BaZn(CN2)2 in Pbca; r²SCAN+rVV10; bulk modulus: 51 GPa
ZnGa2GeN4 in Pmn2_1; r2SCAN; bulk modulus: 192 GPa
ZrGe2O6 in Pbcn; LDA; bulk modulus: 238 GPa
Zr8O3N in C2/m; r2SCAN; bulk modulus: 171 GPa
YMgCo2Ni2 in Imm2; PBEsol; bulk modulus: 137 GPa
HfTi7V16O56 in R-3; r2SCAN; bulk modulus: 21 GPa
FePd3 in I4/mmm; r2SCAN; bulk modulus: 184 GPa; vs measured: FePd3 (atomically ordered cubic (Cu3Au type), Pm-3m): bulk modulus 188 GPa (single crystal, high-pressure single-crystal neutron diffraction)
NiAl35As36 in P-3m1; r2SCAN; bulk modulus: 94 GPa
Bi3TiNbO9 in P21; r2SCAN; bulk modulus: 74 GPa
Sr2MnAs2 in Ibam; r²SCAN+rVV10; bulk modulus: 50 GPa
Hf4NbN4 in I4/m; r2SCAN; bulk modulus: 254 GPa
Ag2HgSnTe3S in Cm; r²SCAN+rVV10; bulk modulus: 40 GPa
Ni12Pt3Al in P4/mmm; r2SCAN; bulk modulus: 215 GPa
Mg4Ta2O9 in P3c1; r2SCAN; bulk modulus: 168 GPa
Ca2CrO4 in Pnma; r²SCAN+U; bulk modulus: 92 GPa
AuBe4Cd3Sn8P16 in I-4; r2SCAN; bulk modulus: 73 GPa
La3Ir2B2N3 in I4/mmm; r2SCAN; bulk modulus: 175 GPa
LaMg3Ag2 in P6/mmm; r²SCAN+rVV10; bulk modulus: 55 GPa
V2Sb in P4/nmm; r2SCAN; bulk modulus: 53 GPa
ZnIn2SnO6 in Ibca; r2SCAN; bulk modulus: 166 GPa
TaNb4Se2S2 in C2/m; r²SCAN+rVV10; bulk modulus: 138 GPa
AgCdAsO4 in Fdd2; r2SCAN; bulk modulus: 95 GPa
rock-salt LaTe in Fm-3m; r²SCAN+rVV10; bulk modulus: 61 GPa; vs measured: bulk modulus 55 GPa
yttrium pyrogermanate (Y2Ge2O7) in P2_1/m; r2SCAN; bulk modulus: 102 GPa
Ge2Sb2S5 in P-3m1; r²SCAN+rVV10; bulk modulus: 44 GPa
CsNiFeF6 in Imma; r²SCAN+U; bulk modulus: 60 GPa
Hf3B3C in Cmcm; r2SCAN; bulk modulus: 232 GPa
Mo3N2 in Fddd; r²SCAN+rVV10; bulk modulus: 334 GPa
Ni2NbSb in Fm-3m; r2SCAN; bulk modulus: 185 GPa
RbNb6S8 in P-3; r2SCAN; bulk modulus: 101 GPa
In7IrSe20 in P1; r²SCAN+rVV10; bulk modulus: 18 GPa
SrAu3Ge in P4/nmm; r2SCAN; bulk modulus: 80 GPa